VTe2 (vanadium ditelluride), sheet | CHGNet 0.3.0 (machine-learned potential) (remark: without LO-TO splitting) | highest Γ-point phonon frequency: 230 1/cm
rhombohedral barium titanate (No. 160) | DFT-PBEsol (remark: without LO-TO splitting) | highest Γ-point phonon frequency: 519 1/cm [experiment: highest zone-centre phonon 522 cm⁻¹ (single crystal, Raman scattering)]
CaI2 (calcium iodide) (No. 58), +1.6% [010] uniaxial strain, lateral dimensions fixed | DFT-r2SCAN (remark: without LO-TO splitting) | highest Γ-point phonon frequency: 188 1/cm
Ir1 Ru3 (No. 221) | PET-OMat-S (machine-learned potential) (remark: without LO-TO splitting) | highest Γ-point phonon frequency: 158 1/cm